{"formula": "Ag2CLa8Ru", "sg": "P-1, #2", "xc": "r2SCAN", "V_zz(Ru) [×10²¹ V/m²]": -3.75, "ruthenium electric field gradient (EFG) asymmetry parameter": 0.56, "Ru quadrupolar coupling constant C_Q (absolute value) [MHz]": 41.7, "highest ν_NQR(Ru) [MHz]": 11.9, "V_zz(Ag) [×10²¹ V/m²]": -4.38, "silver electric field gradient (EFG) asymmetry parameter": 0.42}
{"formula": "gamma-Ag2O4W", "sg": "Fd-3m, #227", "case": "r²SCAN-relaxed geometry", "xc": "G₀W₀@r2SCAN, plus r2SCAN's shift by spin-orbit coupling", "calculated lowest direct bandgap [eV]": 3.76, "experiment": "band gap 3.21 eV (powder, diffuse reflectance)"}
{"formula": "Yb3Si5/F-terminated diamond(100)", "xc": "r2SCAN", "interfacial energy [J/m2]": -3.23}
{"formula": "AgPtSn2Sr2", "sg": "Pmc2_1, #26", "xc": "r2SCAN", "V_zz(Pt) [×10²¹ V/m²]": 15.2, "platinum electric field gradient (EFG) asymmetry parameter": 0.23}
{"formula": "Ti2Rh5Ir", "sg": "Pbam", "case": "193Ir Mössbauer spectrum", "xc": "r2SCAN", "iridium quadrupole splitting Δ [mm/s]": -1.09, "V_zz(Ir) [×10²¹ V/m²]": -7.06, "iridium electric field gradient (EFG) asymmetry parameter": 0.16}
{"formula": "KO8OsP2", "sg": "R-3, #148", "xc": "r2SCAN", "V_zz(Os) [×10²¹ V/m²]": -4.52, "osmium electric field gradient (EFG) asymmetry parameter": 0.30}
{"formula": "Ba2C6CaN6O6", "sg": "R-3, #148", "case": "point defect Ba_{Ca}, in equilibrium with the competing phases the host would decompose into", "xc": "r2SCAN with HSE06 band edges", "ΔH_f (E_F = E_VBM + E_g/2) [eV]": 0.29}
{"formula": "Hf2In3Ti", "sg": "Cmmm, #65", "xc": "r2SCAN + spin-orbit coupling", "μ_orb of Hf (spins ∥ a) [μ_B]": -0.014, "μ_orb of Ti (spins ∥ a) [μ_B]": -0.067, "Hf orbital moment for magnetization along the b axis [μ_B]": -0.016}